PBE+D3(BJ) predicts that MoHfS4 (space group P-6m2, No. 187) has a lowest optical phonon frequency at Γ (imaginary shown as negative) of 24.43 1/cm.

SevenNet-l3i5 (machine-learned potential) predicts that GeSi5C6 (space group P3m1, No. 156) ((0001)-plane biaxial strain: -1.5%) has an energy relative to the unstrained structure of 7.851 meV/atom and an average of the two in-plane principal stresses (tension taken as positive) of -7.929 GPa.

r2SCAN meta-GGA gives In2Ca (space group Fd-3m, No. 227) (remark: without LO-TO splitting) a maximum zone-center phonon frequency (no LO-TO splitting) of 190 1/cm.

DFT-LDA gives NiRuSi2 (space group P2_1, No. 4) ((100)-plane biaxial strain: +0.8%) a V/N of 11.9 Å3/atom.

PBE0@PBE predicts that SnGe3HfSiN8 (space group Pm) (+1.5% uniaxial strain along [100], other dimensions held) (remark: doubtful: the step to a band edge, which was taken from another method's bands, may not hold here) has a calculated electronic band gap of 3.34 eV.

LAK gives Pd6GeSi2 (space group P-62m, No. 189) (ε_[11-20] = +1.5%, uniaxial) a V/N of 15.3 Å3/atom.

WC predicts that a sheet of ordered GaTe0.25Se0.25S0.5 (remark: doubtful) has a CBM depth below vacuum of 3.63 eV.

r2SCAN+rVV10 gives FeMnSr2O6 (space group P4/mmm, No. 123) (sheared by +1.5% between the [110] and [001] axes) a magnetic moment of 0.70 Bohr magnetons per atom.

DFT-LDA predicts that TiTeSe (space group P3m1, No. 156) (remark: doubtful: it includes the strain energy of another functional's geometry) has a formation energy per atom of -0.93 eV per atom.

DFT-LDA gives Cu6CTe (space group P-6m2, No. 187) an average DOS within approximately ±0.2 eV of the Fermi level of 0.156 states/eV per atom.

DFT (PBEsol) gives AlGa2PAs2 (space group I-4m2, No. 119) (ε_[100] = -0.75%, uniaxial) a V/N of 21.8 Å3/atom.

GFN1-xTB (tight binding) predicts that ordered CoNiGe0.5Si1.5 (space group Pm, No. 6) ((100)-plane biaxial strain: -4.5%) has an energy relative to the unstrained structure of 21.50 meV/atom and an average of the two in-plane principal stresses (tension taken as positive) of -6.405 GPa.

DFT (PBE) gives Al16Co9La2 (space group Immm, No. 71) a formation energy per atom of -0.49 eV per atom.

DFT (PBE) predicts that ZrSi5N8 (space group Pm, No. 6) has a CBM effective mass of 1.15 mₑ.

PBEsol+D3 gives In2GaAl2As5 (space group R3m) a calculated electronic band gap of 0.28 eV.

PBE+D3 predicts that ordered MgSi0.5Ge0.5N2 (space group Pc, No. 7) ((010)-plane biaxial strain: +0.75%) has a calculated electronic band gap of 3.23 eV.

EAM (force field) gives fluorite-type Al2Pt a stiffness matrix element C11 of 132.6 GPa, a stiffness matrix element C12 of 112.3 GPa and a stiffness matrix element C44 of -21.94 GPa.

DFT (PBEsol) predicts that Li2CaSiO4 (space group P3121) has a hole eff. mass (directional harmonic avg.) of 3.883 mₑ.

rVV10 predicts that Co3Hf3GeSi2 (space group P-62m, No. 189) has an average DOS within approximately ±0.2 eV of the Fermi level of 0.635 states/eV per atom, a DOS spin polarization near E_F of 5.56 % and a maximum spin magnetic moment on a single atom of 0.261 μ_B.

MS2 predicts that ordered PbHf0.5Ti0.5O3 (space group Imm2, No. 44) (remark: doubtful: it includes the strain energy of another functional's geometry) has a formation energy per atom of -2.43 eV per atom.

PET-MAD-S 1.6 (machine-learned potential) predicts that NbWGe2Si2 (space group P4mm, No. 99) has a Hill-averaged shear modulus G_H of 147.2 GPa, a Young's modulus E in the Hill approximation of 340.7 GPa, a stiffness matrix element C11 of 297.2 GPa, a stiffness matrix element C12 of 91.95 GPa, a stiffness matrix element C13 of 78.42 GPa and a stiffness matrix element C33 of 409.8 GPa.

DFT (PBEsol) gives IrO2 (space group P42/mnm) (-2% biaxial strain in the (110) plane) an average DOS within approximately ±0.2 eV of the Fermi level of 0.464 states/eV per atom, an energy relative to the unstrained structure of 21.50 meV/atom and an average of the two in-plane principal stresses (tension taken as positive) of -16.41 GPa.

mBJ predicts that Sc3TaO7 (space group C2221) (remark: doubtful) has a hole eff. mass (directional harmonic avg.) of 2.671 mₑ.

DFT (PBEsol) predicts that In5BP6 (space group Cm, No. 8) has a lowest optical phonon frequency at Γ (imaginary shown as negative) of 58.17 1/cm.

HSE06@PBE gives InGa5N6 (space group P3m1) a calculated electronic band gap of 1.93 eV.

When Ag3Sb (Pmm2) is measured, the formation enthalpy is 0.841 kJ/mol (298.15 K, solid-state galvanic cell). PBE+D3(BJ) predicts that Ag3Sb (space group Pmm2, No. 25) (remark: doubtful: it includes the strain energy of another functional's geometry) has a formation energy per atom of 0.08 eV per atom.

DFT-LDA gives NiGa2S4 (space group C2/m) (+1% uniaxial strain along [010]) a magnetic moment of 0.00 Bohr magnetons per atom.

DFT-LDA predicts that PbC (space group R-3m, No. 166) has a formation energy per atom of 1.03 eV per atom.

HSE06@PBE gives ordered Cd0.25Zn0.75S0.75Se0.25 (space group R3m, No. 160) (ε_[0001] = -1.5%, uniaxial) a calculated lowest direct bandgap of 2.523 eV.

DFT (PBEsol) predicts that cubic TiPbO3 (at p = 8 GPa) (remark: doubtful) has a CBM effective mass of 0.64 mₑ.

DFT (PBEsol) gives Ru3OsSb8 (space group C2/m, No. 12) a ρ_calc of 9.632 g/cc, an average nearest-neighbor distance ⟨d_NN⟩ of 2.619 Å, a unit-cell parameter a of 11.91 Å, a lattice constant b of 6.367 Å, a c-axis lattice parameter of 6.672 Å and a β (conventional cell) of 90.03 degrees.

SevenNet-l3i5 (machine-learned potential) gives NiCoFeSi6 (space group Imm2, No. 44) a formation energy per atom of -0.47 eV per atom.